DFT results

PBE+D3(BJ) run on ordered MoS₁.₂₅Te₀.₇₅ (Pm, #6), +3% axial strain in the [010] direction finished: longest distance from Te to its first shell of neighbours = 2.715 Å, mean transverse strain = -0.575 %
GGA-PBEsol run on corundum-type indium oxide, +2.25% axial strain in the [11-20] direction finished: mean transverse strain = -0.785 %
SevenNet-0 (machine-learned potential) run on cubic cobalt diselenide (Pa-3, #205) finished: energy of formation = -0.3 eV/atom; vs measured: formation enthalpy -92.5 kJ/mol, or -0.32 eV/atom (298.15 K, from cell measurements at 343 to 431 K, electrochemical cell)
GGA-PBE run on iron monosilicide (FeSi) (P6₃/mmc, #194), initially wurtzite finished: density of states within about 0.2 eV of the Fermi level = 0.934 states/eV per atom, mean Fermi velocity = 1.772 10⁵ m/s, largest spin moment on one atom = 0.000 μB, spin polarisation near the Fermi level = -54.24 %
GGA-PBEsol run on ordered Cd₀.₅Zn₀.₅Se (P-4m2, #115), +3% biaxial (001) strain at constant perpendicular cell length finished: theoretical band gap = 0.6 eV; vs measured: unstrained Cd0.5Zn0.5Se (alloy, F-43m): band gap 2.1 eV (experimental value quoted from Adachi's 2009 compilation)
r2SCAN+D3(BJ) run on β-bismuth monoiodide (C2/m, #12), +1.2% equibiaxial strain in (100) finished: lattice constant a = 14.67 Å, lattice constant b = 4.430 Å, lattice constant c = 10.74 Å, density = 6.730 g/cm³, mean distance to the nearest neighbour = 3.087 Å, shortest distance from Bi to its first shell of neighbours = 3.038 Å; vs measured: BiI (C2/m): a = 14.213, b = 4.423, c = 19.939 Å (single crystal, 295 K, single-crystal X-ray diffraction, on the paper's own axes)
PET-OMat-S (machine-learned potential) run on CrCo3Si4 (R3) (remark: without LO-TO splitting) finished: top optical phonon = 450 cm-1
PET-OMat-S (machine-learned potential) run on Ta3Si5 (P4/mmm) finished: energy of formation = 0.1 eV/atom
GGA-PBE run on ordered PbZr₀.₅Ti₀.₅O₃ (Pmm2, #25), +1% equibiaxial strain in (010) finished: energy relative to the unstrained cell = 0.994 meV/atom, mean in-plane stress, positive in tension = 1.283 GPa
MACE-MPA-0 (machine-learned potential) run on ordered Al₀.₅In₀.₅GaO₃ (Cm, #8) finished: energy of formation = -2.1 eV/atom
GGA-PBEsol run on InScO₃ (indium scandium oxide) (P3m1, #156), +2.4% biaxial (11-20) strain at constant perpendicular cell length finished: energy relative to the unstrained cell = 12.14 meV/atom, mean in-plane stress, positive in tension = 6.813 GPa
PET-MAD-S 1.6 (machine-learned potential) run on LiAgF₂ (lithium silver fluoride) (Cm, #8) finished: shear modulus (Hill average) = 16.20 GPa, Young's modulus (Hill average) = 44.89 GPa, Poisson's ratio (Hill average) = 0.385, longitudinal speed of sound in a polycrystal = 3.986 km/s, transverse speed of sound in a polycrystal = 1.721 km/s, elastic Debye temperature = 255.8 K
PBE+U run on Sr₅Cr₂VO₁₀ (strontium chromium vanadium oxide) (I4mm, #107) finished: energy of formation = -2.7 eV/atom
MACE-MPA-0 (machine-learned potential) run on Ti₃VSi₄ (titanium vanadium silicide) (Pmmm, #47) finished: shear modulus (Hill average) = 48.92 GPa, Young's modulus (Hill average) = 131.2 GPa
PET-OMat-S (machine-learned potential) run on TiAs (P63/mmc) finished: volume = 17 Å³/atom
r²SCAN run on Pt (Fm-3m) finished: volume = 15 Å³/atom; vs measured: volume 15.08 Å³/atom (diffraction)
PBE0@PBE run on InGaPAs (P3m1) finished: theoretical band gap = 1.7 eV
MACE-MPA-0+D3(BJ) (machine-learned potential) run on Ga4Te2SeS (P3m1), -0.8% uniaxial strain along [11-20] finished: volume = 26 Å³/atom
rev-vdW-DF2 run on TiMnO₂Br₂ (Pmm2, #25), uniaxial ε_[100] = +2%, ε_⊥ = 0 finished: mean distance to the nearest neighbour = 2.183 Å, shortest distance from Br to its first shell of neighbours = 2.514 Å, longest distance from Br to its first shell of neighbours = 2.620 Å
HSE06@PBE run on ordered Ga₀.₅Al₀.₅As₀.₅Sb₀.₅ (Pmm2, #25) (remark: doubtful: the step to a band edge, which was taken from another method's bands, may not hold here) finished: theoretical smallest direct gap = 0.911 eV
GGA-PBE run on niobium monoxide (NbO) (Pm-3m, #221), -1% equibiaxial strain in (001) finished: density of states within about 0.2 eV of the Fermi level = 0.396 states/eV per atom, energy relative to the unstrained cell = 5.143 meV/atom, mean in-plane stress, positive in tension = -6.214 GPa
GGA-PBEsol run on Ba₂ZrMoO₆ (barium zirconium molybdenum oxide) (Fm-3m, #225), -2.4% axial strain in the [111] direction finished: lattice constant a = 8.185 Å, density = 6.761 g/cm³, mean distance to the nearest neighbour = 2.177 Å, shortest distance from Zr to its first shell of neighbours = 2.097 Å, longest distance from Zr to its first shell of neighbours = 2.097 Å, mean transverse strain = 0.738 %
MACE-MPA-0 (machine-learned potential) run on HfNbO4 (P-4m2) finished: volume = 11 Å³/atom
LDA run on ordered MgGa₀.₅Al₁.₅O₄ (C2/m, #12) (remark: doubtful) finished: hole mass (harmonic mean over directions) = 1.763 m_e